DFT results

[r2SCAN] K2MgH3F (space group Immm), (001) plane strained biaxially by +2%: static dielectric constant = 7.4
[r2SCAN] Al4BP5 (space group I-4m2): volume = 18.7 Å³/atom
[PBEsol] Pt2Si (diplatinum silicide) (space group I4/mmm), (100) plane strained biaxially by -1.2%: volume = 15.2 Å³/atom; vs experimental value: unstrained Pt2Si (I4/mmm): volume = 15.49 Å³/atom (diffraction)
[SevenNet-0 (machine-learned potential)] CsKH2 (space group R3m): bulk modulus = 13 GPa
[HSE06] RbCs2OCl (space group P4/mbm): median energy of the optical transitions = 11.44 eV
[PBEsol] AlVO4 (aluminium vanadate) (space group F-43m): volume = 21.2 Å³/atom
[r2SCAN] Mg5CdTe6 (space group P31m): mean electronic relative permittivity = 5.270, long-wavelength refractive index (mean over directions) = 2.296, birefringence (extraordinary less ordinary index) = 0.019
[PBEsol] Li2PtH4 (space group I4/mmm): volume = 9.1 Å³/atom
[r2SCAN] PtSnSb (space group Pmn21): formation energy = -0.49 eV/atom
[optB88-vdW] Pd2CuIn (space group I4/mmm): volume = 15.7 Å³/atom
[BEEF-vdW] Mg2Pd (space group I4/mcm) (remark: without LO-TO splitting): highest zone-center phonon frequency = 269 cm-1
[r2SCAN] Al3Si (space group Pm-3m): formation energy = 0.15 eV/atom
[LAK] TiHg (space group Pmma): net magnetic moment = 0.67 μB/atom
[r2SCAN] Ti2RhPtZn2 (space group P-6m2): volume = 14.6 Å³/atom
[r2SCAN] Ga4AlN2Sb3 (space group R3m): lowest optical phonon at the zone centre (negative if imaginary) = 34.93 cm⁻¹
[vdW-DF-cx] Mg2ScSn (space group P4/mmm), -1.2% biaxial strain in the (001) plane: density of states within about 0.2 eV of the Fermi level = 0.372 states/eV per atom, mean Fermi velocity = 6.394 10⁵ m/s, energy relative to the unstrained cell = 3.023 meV/atom, mean in-plane stress, positive in tension = -1.855 GPa
[r²SCAN+D3(BJ)] ZnTiF6 (zinc hexafluorotitanate) (space group Fm-3m): lowest optical phonon at the zone centre (negative if imaginary) = -51.78 cm⁻¹, mean electronic relative permittivity = 2.370, long-wavelength refractive index (mean over directions) = 1.540, birefringence (extraordinary less ordinary index) = 0.000
[r2SCAN] ScTi2Ga4 (space group I4/mmm): volume = 16.7 Å³/atom
[r2SCAN] Au4Ag2ZnCd (space group I4/mmm), +2% uniaxial deformation along [110]: lattice constant a = 4.231 Å, lattice constant c = 15.50 Å, density = 14.15 g/cm³, mean distance to the nearest neighbour = 2.849 Å, shortest distance from Zn to its first shell of neighbours = 2.829 Å, longest distance from Zn to its first shell of neighbours = 3.028 Å
[PBEsol] MgCd2ZnSe4 (space group Pm): transverse speed of sound in a polycrystal = 1.836 km/s, elastic Debye temperature = 207.2 K
[r2SCAN] BaCu2AsP (space group I4mm), cell parameters taken from BaRh2AsP: resistivity times mean free path, ρλ (along c) = 24.16 10⁻¹⁶ Ω m²
[PET-OMAD-S (machine-learned potential)] Sr2CaSe3 (space group P-3m1) (remark: without LO-TO splitting): highest zone-center phonon frequency = 227 cm-1
[DD-RSH-CAM] Cd2Zn3O5 (space group Cm), +2.4% uniaxial deformation along [100]: computed band gap = 2.42 eV; vs experimental value: Cd0.4Zn0.6O (alloy, wurtzite, P63mc): optical gap = 2.95 eV (direct, electrodeposited polycrystalline film, optical transmission)
[rVV10] InGa2TeSSe (space group Cm): volume = 28.5 Å³/atom